GeSi3C3Sn in P3m1, -0.8% uniaxial strain along [11-20] | PET-OMat-S (machine-learned potential) | volume per atom 14.1 Å³ per atom
Te2MoO9 in P-3m1 | GGA-PBE | cell length a 5.391 angstrom | lattice constant c 6.598 angstrom | crystal density 4.951 g/cm^3 | average nearest-neighbor distance 1.901 angstrom
Sb2SSeTe, two-dimensional structure | MACE-MPA-0 (machine-learned potential) | lowest optical-branch frequency at the BZ center (negative for an imaginary mode) 44.73 cm⁻¹
PbSeO3, sheet | GGA-PBEsol | directional harmonic mean hole mass ⟨1/mh*⟩⁻¹ 2.246 mₑ
Sn2SbPCl2, two-dimensional structure | MACE-MPA-0 (machine-learned potential) | E_form -0.39 eV per atom
HgBe3S4 in Pm, at 4.5 GPa | HSE06@PBE | calculated min. direct gap 2.935 eV
Zr2Nb3N5 in R-3m | PET-MAD-S 1.6 (machine-learned potential) | E_form -1.46 eV per atom
alpha-quartz silicon(IV) oxide | GGA-PBE | lowest optical-branch frequency at the BZ center (negative for an imaginary mode) 114.4 cm⁻¹
ordered H2Mg0.5Cd0.5O2, two-dimensional structure, +2% biaxial strain in its plane | LDA | CBM depth below vacuum 1.94 eV
Ga4PN3 in P-43m | GGA-PBEsol | bulk modulus B 147 GPa
Y3InN4 in Pm-3m | PBE+rVV10L | E_form -1.30 eV per atom
NiAgPt2 in P4/mmm, on the lattice of NiAgCu2 | GGA-PBE (remark: doubtful) | average Fermi velocity 3.594 10⁵ m/s
InGaNAs in P3m1 | PET-OMat-S (machine-learned potential) | Hill shear modulus 36.00 GPa | isotropic Young's modulus in the Voigt–Reuss–Hill (VRH) scheme 93.78 GPa | stiffness matrix element C11 142.9 GPa | stiffness matrix element C12 52.61 GPa | stiffness matrix element C13 38.60 GPa | stiffness matrix element C33 166.5 GPa
nickeline (nickel monoarsenide) in P6_3/mmc, -1.6% biaxial strain in the (0001) plane | GGA-PBEsol | calculated energy gap 0.00 eV; vs experimental value: unstrained NiAs (niccolite, P63/mmc): band gap = 0 eV (metallic, no gap)
ordered Hf0.5Zr0.5O2, two-dimensional structure | r²SCAN | CBM depth below vacuum 3.15 eV
MoAl3 in I4/mmm | GGA-PBE | cell length a 3.808 angstrom | lattice constant c 8.396 angstrom | crystal density 4.827 g/cm^3 | average nearest-neighbor distance 2.692 angstrom
NaSn2As2 in R-3m | AM05 | electronic DOS in a window of about ±0.2 eV centered on the Fermi energy 0.314 states/eV per atom
Ag2HBr in P4/nmm | PBE+D3 | E_form -0.11 eV per atom
Fe4CoNi3 in I4/mmm | MEAM (force field) | stiffness matrix element C44 87.24 GPa
L10 AuCu in P4/mmm | GGA-PBEsol (remark: doubtful) | cell length a 2.824 angstrom; vs experimental value: a = 2.8, c = 3.67 Å (X-ray diffraction)
NiAs-type nickel monotelluride | vdW-DF-C09 | volume per atom 18.0 Å³ per atom; vs experimental value: volume = 18.15 Å³/atom (diffraction)
wurtzite aluminum monophosphide, on the lattice of GaP | GGA-PBE | lowest optical-branch frequency at the BZ center (negative for an imaginary mode) 105.3 cm⁻¹ | direction-averaged optical dielectric constant 8.213 | n_avg (long-wavelength limit, mean over directions) 2.866 | signed birefringence (nε − nω) 0.064; vs experimental value: unstrained AlP (F-43m): electronic permittivity = 7.54; unstrained AlP (zincblende, F-43m): refractive index = 3 (300 K)
PbLa2TiO6 in R-3 | SevenNet-l3i5 (machine-learned potential) | bulk modulus B 87 GPa
Na2Ni2B2O7 in Cc | PBE+U | max. atomic spin moment ms 2.060 μB
cubic perovskite lead metastannate, at 2.5 GPa | HSE06 | calculated energy gap 3.30 eV; vs experimental value: PbSnO3 (Fd-3m) at ambient pressure: band gap = 2.8 eV (powder, UV-vis diffuse reflectance)
B2SbAs in P-4m2 | SevenNet-0 (machine-learned potential) | bulk modulus B 122 GPa
cobalt metal in Im-3m | WC | electronic DOS in a window of about ±0.2 eV centered on the Fermi energy 1.504 states/eV per atom | average Fermi velocity 3.178 10⁵ m/s | spin polarisation near the Fermi level -80.22 % | max. atomic spin moment ms 1.781 μB; vs experimental value: Co (Im-3m): ordered moment = 1.7 μB (film, for Co)
Lu3ZrTe4 in Pm-3m | r2SCAN+rVV10 | calculated energy gap 0.00 eV
Ta3WC2N2 in Cm | GGA-PBE | volume per atom 11.0 Å³ per atom
WC-type tantalum(III) nitride, +2.4% biaxial strain in the (0001) plane, other dimensions held | GGA-PBEsol | lowest optical-branch frequency at the BZ center (negative for an imaginary mode) 493.8 cm⁻¹
NiAs-type MoN in P63/mmc | GGA-PBE (remark: doubtful: it includes the strain energy of another functional's geometry) | E_form -0.41 eV per atom; vs experimental value: MoN (phase not stated): formation enthalpy = -70 kJ/mol
Cd2HgSTe2 in P3m1 | r2SCAN0 | calculated min. direct gap 1.563 eV